At the HSE06 level, monoclinic In2ZrSnF10 (C2/m, #12) shows a calculated smallest valence-to-conduction band gap at the same k-point of 3.467 eV.
According to GAM, monoclinic Zn4SbP3Br4 (Cm, #8) (with the lattice vectors of Zn4SbP3I4) (remark: doubtful: the gap is so narrow that the bands may be crossed or inverted) has a calculated smallest valence-to-conduction band gap at the same k-point of 0.077 eV.
According to r2SCAN, O3-NaScO2 (strained +2.25% in shear between [0001] and [1-100]) has a calculated smallest valence-to-conduction band gap at the same k-point of 5.206 eV.
According to PBEsol, β-Al2TiO5 (Cmcm) has a calculated smallest valence-to-conduction band gap at the same k-point of 3.256 eV.
According to HLE17, rhombohedral CdAlSbSe (R3m, #160) has a calculated smallest valence-to-conduction band gap at the same k-point of 1.216 eV.
At the HSE06 level, monoclinic ordered Ba0.5Sr0.5AlF5 (C2, #5) shows a calculated smallest valence-to-conduction band gap at the same k-point of 9.112 eV.
At the HSE06 level, BeZn3Se4 (I-42m) shows a calculated smallest valence-to-conduction band gap at the same k-point of 2.932 eV.
According to revPBE0, Al4InP2Sb3 (Imm2) (-0.75% uniaxial strain along [001]) has a calculated smallest valence-to-conduction band gap at the same k-point of 2.182 eV.
According to HSE06, orthorhombic CdTiN2 (Pna2_1, #33) (with the lattice vectors of ZnTiN2) has a calculated smallest valence-to-conduction band gap at the same k-point of 4.114 eV.
At the revM11 level, orthorhombic ordered Mg0.5Cd0.5Te (Amm2, #38) shows a calculated smallest valence-to-conduction band gap at the same k-point of 6.282 eV and a median optical transition energy of 9.764 eV.
According to HISS, orthorhombic Cu2SnTe3 (Imm2, #44) (biaxial ε∥ = +0.5%, (010) plane) (remark: doubtful) has a calculated smallest valence-to-conduction band gap at the same k-point of 0.600 eV.
According to RS-DDH, rhombohedral Ag3GeF7 (R3m, #160) has a calculated smallest valence-to-conduction band gap at the same k-point of 3.667 eV.
At the mBEEF level, tetragonal BeCu2SnS4 (I-42m, #121) shows a calculated smallest valence-to-conduction band gap at the same k-point of 0.368 eV.
According to B3LYP, triclinic ordered NaSbTe0.5Se1.5 (P1, #1) has a calculated smallest valence-to-conduction band gap at the same k-point of 1.851 eV.
According to TPSSh, monoclinic ordered Cd0.4Hg0.4Zn0.2Se0.6S0.4 (Cm, #8) has a calculated smallest valence-to-conduction band gap at the same k-point of 0.809 eV.
At the mBJ level, triclinic C12H10Cl2HgN2O4 (P-1, #2) shows a calculated smallest valence-to-conduction band gap at the same k-point of 3.535 eV.
At the TASK level, triclinic C16H14IN3O2 (P1, #1) shows a calculated smallest valence-to-conduction band gap at the same k-point of 3.628 eV.
According to HSE06+D3(BJ), Ge3Cl8 (F-43c) (at 2 GPa) has a calculated smallest valence-to-conduction band gap at the same k-point of 4.957 eV and a harmonic average of the effective mass of holes over crystal directions of 3.928 m_e.
According to HSE06+D3(BJ), BiSeI (P21/m) (-1% biaxial strain in the (100) plane) has a calculated smallest valence-to-conduction band gap at the same k-point of 2.137 eV. In experiments on BiSeI (Pnma), the smallest direct gap is 1.39 eV (film, room-temperature photoluminescence peak).
According to B3LYP, hexagonal BaGe3O4 (P-62c, #190) has a calculated smallest valence-to-conduction band gap at the same k-point of 3.648 eV.
At the HSEsol level, triclinic C28H12F4N4O2S2 (P-1, #2) (external pressure of 1 GPa) shows a calculated smallest valence-to-conduction band gap at the same k-point of 0.776 eV.
At the HSE06@PBE level, monoclinic ordered In0.75Al0.25P0.75As0.25 (Cm, #8) (biaxial ε∥ = +2.4%, (010) plane) shows a calculated smallest valence-to-conduction band gap at the same k-point of 1.171 eV.
At the r2SCAN+rVV10 level, C32H34N2O2S2 (P-1) shows a calculated smallest valence-to-conduction band gap at the same k-point of 1.036 eV.
At the HISS level, triclinic C18H12N2O2 (P-1, #2) shows a calculated smallest valence-to-conduction band gap at the same k-point of 1.996 eV. In the lab, C18H12N2O2 (P-1) shows an optical gap of 2.1 eV (film, UV-Vis absorption onset).
According to HSE06, USnO4 (I41/amd) has a calculated smallest valence-to-conduction band gap at the same k-point of 1.111 eV and a harmonic average of the effective mass of holes over crystal directions of 0.559 m_e.
At the TASK level, Sn2H7N3O2 (P-1) shows a calculated smallest valence-to-conduction band gap at the same k-point of 3.722 eV.
At the GW (G₀W₀@HSE06) level, monoclinic ZrPtS4 (P2/m, #10) (+0.5% uniaxial strain parallel to [001]) shows a calculated smallest valence-to-conduction band gap at the same k-point of 2.150 eV.
According to HSE06, rhombohedral In3GaBN5 (R3m, #160) has a calculated smallest valence-to-conduction band gap at the same k-point of 1.085 eV.
At the r2SCAN0 level, corundum-type Mg4Ta2O9 shows a calculated smallest valence-to-conduction band gap at the same k-point of 7.022 eV.
According to AM05, chalcopyrite MgSiP2 has a calculated smallest valence-to-conduction band gap at the same k-point of 1.276 eV. When it is measured, the band gap is 2.34 eV (chalcopyrite, UV-vis-NIR transmittance).
At the PBEsol level, triclinic BaSbH (P1, #1) (biaxial ε∥ = -3%, (010) plane) shows a calculated smallest valence-to-conduction band gap at the same k-point of 0.473 eV.
According to GW (G₀W₀@PBE), InAl3P3Sb (Pmm2) (+2% uniaxial strain along [001]) has a calculated smallest valence-to-conduction band gap at the same k-point of 1.544 eV.